DFT results

In experiments on Cu1 Ga1 Se2 (I-42d), the band gap is 1.6 eV. According to rev-vdW-DF2, Cu1 Ga1 Se2 (P3m1, No. 156) has a computed energy band gap of 0.00 eV.
Experimentally, Pd1 Se2 (Pbca) has a band gap of 0.4 eV (thermal gap). At the SCAN level, Pd1 Se2 (Pnnm, No. 58) shows a computed energy band gap of 0.00 eV.
As measured, MgSiAs2 (I-42d) has a band gap of 1.83 eV. According to r2SCAN meta-GGA, chalcopyrite MgSiAs2 (I-42d) has a computed energy band gap of 1.53 eV.
According to DFT (PBEsol), N3 Ti2 Zr2 (C2/m, No. 12) has a computed energy band gap of 0.00 eV.
At the DD-PBE0+SOC level, BaMgPtO3 (C2/m) shows a computed energy band gap of 2.67 eV.
According to DFT-LDA, Ag1 Ta2 (I4/mmm, No. 139) has a computed energy band gap of 0.00 eV.
Experiment gives O4 Sn1 Sr2 (Cmce) an optical gap of 4.6 eV (roughly, at an unstated temperature, by optical absorption). According to DFT (PBEsol), O4 Sn1 Sr2 (Cmce, No. 64) has a computed energy band gap of 2.93 eV.
According to DFT (PBEsol), O6 Pb1 Sn1 Sr2 (Cm, No. 8) has a computed energy band gap of 1.30 eV.
At the CAM-B3LYP level, Mn1 S4 Sn1 Tl2 (I-42m, No. 121) shows a computed energy band gap of 4.06 eV.
Measurements on PbS (Fm-3m) find a band gap of 0.42 eV (NaCl type, 300 K, direct). According to HSE06 hybrid DFT, rock-salt PbS has a computed energy band gap of 0.99 eV.
According to rev-vdW-DF2, AgAuZnSiTe4 (I-4) has a computed energy band gap of 0.00 eV.
At the CAM-B3LYP level, Pb5 S3 Se2 (R-3m, No. 166) shows a computed energy band gap of 3.19 eV.
At the TASK level, Cu2HgSiSTeSe2 (Cm) shows a computed energy band gap of 0.58 eV.
At the HSE06 hybrid DFT level, Se6 Ta1 Ti1 Zr1 (P3m1, No. 156) (biaxial ε∥ = +0.75%, (0001) plane) shows a computed energy band gap of 0.00 eV.
Measurements on unstrained La1 Pt1 Si1 (tI12, I41md) find a band gap of 0 eV (a metal, no gap). According to HSE06 hybrid DFT, La1 Pt1 Si1 (I4_1md, No. 109) (-1.5% equibiaxial strain in (001), other strain components zero) has a computed energy band gap of 0.00 eV.
According to PBEsol+SOC, Ca1 Ir1 Pd1 (Imma, No. 74) has a computed energy band gap of 0.00 eV.
According to DD-RSH-CAM, Li2 N2 Ti1 (P-3m1, No. 164) has a computed energy band gap of 2.12 eV.
At the HSE06 hybrid DFT level, Hf1 O4 Sn1 (Cmmm, No. 65) (biaxial ε∥ = -0.5%, (001) plane) shows a computed energy band gap of 4.16 eV.
According to HSE06 hybrid DFT, HP3-SiS2 (uniaxial [100] strain of +1%) has a computed energy band gap of 4.25 eV.
At the HISS level, Hf1 N3 Zr2 (Immm, No. 71) (at the lattice parameters of Zr2NbN3) shows a computed energy band gap of 0.00 eV.
According to HSE03, Ba1 Ga1 Si2 Zn1 (I-4m2, No. 119) has a computed energy band gap of 0.00 eV.
According to HSE06 hybrid DFT, Ba3 O1 S2 (P-3m1, No. 164) (uniaxial [1-100] strain of +2.4%) has a computed energy band gap of 3.03 eV.
According to DFT (PBEsol), Li2Ba2ZrS5 (C2/m) has a computed energy band gap of 0.84 eV.
According to r2SCAN-L, Nb3 Ta4 (P6/mmm, No. 191) (biaxial ε∥ = -2.4%, (0001) plane) has a computed energy band gap of 0.00 eV.
In the lab, unstrained BeS (F-43m) shows a band gap of 5.5 eV. According to DFT (PBEsol), wurtzite BeS (P63mc) (-1% biaxial strain in the (0001) plane) has a computed energy band gap of 3.30 eV.
According to HSE06 hybrid DFT, Cu1 Fr5 O2 Po1 (P4/mmm, No. 123) (uniaxial [110] strain of +0.5%) has a computed energy band gap of 1.30 eV.
According to AM05, Ga1 Hf1 Mg1 Zn1 (Pmmm, No. 47) (+2.25% equibiaxial strain in (010), other strain components zero) has a computed energy band gap of 0.00 eV.
At the HSE06 hybrid DFT level, Hf3CB2 (I4/mmm) shows a computed energy band gap of 0.00 eV.
According to HSE06 hybrid DFT, CaTaGe (P4/nmm) has a computed energy band gap of 0.00 eV.
At the HSE06 hybrid DFT level, K3 Rb3 S2 Se3 Te1 (R3, No. 146) (uniaxial [1-100] strain of +1.5%) shows a computed energy band gap of 1.79 eV.
At the HSE06+D3 level, YHBrI (P63mc) (-2% uniaxial strain along [0001]) shows a computed energy band gap of 4.07 eV.
At the HSE06 hybrid DFT level, RbBa2SbO (P4/mmm) (on the lattice of KBa2SbO) shows a computed energy band gap of 0.79 eV.